crystal; space group; system; theory; remark; calculated VBM–CBM gap [eV]; experiment
AgInHfS3; Cmcm; (110) surface, 10.5 Å film; DFT-PBEsol; -; 0.75; -
(010)-oriented orthorhombic TaWMo2 surface; #71; 9.0 Å film; DFT (LDA); -; 0.00; -
(100)-oriented tetragonal YPd3Au4 surface; #139; 4.1 Å film; DFT-HSE06; -; 0.00; -
(001)-oriented monoclinic Mg5YAg6 surface; #10; 14.2 Å film; DFT-HSE06; -; 0.00; -
TaNbN2; P-62m; (10-10) surface, 14.6 Å film; DFT-HSE06; -; 0.00; -
monoclinic Bi5SbS9; #8; -; r²SCAN+D3(BJ); -; 0.92; -
monoclinic ordered Zn2.5Cd0.5BeS2Te2; #8; -; PBE0; -; 2.28; -
(101)-oriented tetragonal Nb4NiAs surface; #124; 7.8 Å film; DFT-HSE06; -; 0.00; -
monoclinic NiTa2S6; #12; -; r²SCAN+rVV10; -; 0.00; -
BaPt3; R-3m; (10-10) surface, 7.9 Å film; DFT-HSE06; -; 0.00; -
(010)-oriented orthorhombic SrSiO3 surface; #33; 22.5 Å film; DFT-HSE06; -; 5.36; -
(0001)-oriented hexagonal Pd3In surface; #194; 20.4 Å film; DFT (LDA); -; 0.00; -
Cr3Si-type V3Ni; -; -; DFT-HSE06; -; 0.00; band gap = 0 eV (A15, a metal, no gap)
(010)-oriented orthorhombic GaAl2B2N5 surface; #44; 21.4 Å film; DFT-HSE06; -; 3.14; -
layered LiRhO2; R-3m; (11-20) surface, 6.1 Å film; DFT-PBEsol; -; 0.00; -
tetragonal Rh8In; #139; -; r²SCAN+rVV10; -; 0.00; -
tetragonal Fe2B; I4/mcm; -; DFT-PBEsol; -; 0.00; band gap = 0 eV (a metal, no gap)
monoclinic Pb2GeBr6; #12; -; evGW0@r²SCAN; -; 3.26; -
SrCuSeF; P4/nmm; (100) surface, 8.0 Å film; N12-SX; -; 2.20; SrCuSeF (P4/nmm): optical gap = 2.8 eV (at an unstated temperature, by optical transmission, on a film)
InAlAsSb; R3m; (11-20) surface, 10.8 Å film; DFT-HSE06; -; 1.16; -
VNi2Ge; -; (010) film, about 8 Å thick (on the ordered crystal's own axes); rev-vdW-DF2; -; 0.00; -
(001)-oriented orthorhombic TeSe surface; #19; 16.8 Å film; DFT (LDA); -; 0.43; bulk Se0.5Te0.5 (alloy, P3121): optical gap = 0.75 eV (approximate, nominal composition, optical absorption)
inverse trirutile WV2O6; -; -; DFT-HSE06; doubtful; 1.43; -
Ti3Te4; -; (110)-cut slab, about 7 Å thick; TASK; doubtful: so small a gap may close between the k-points; 0.03; -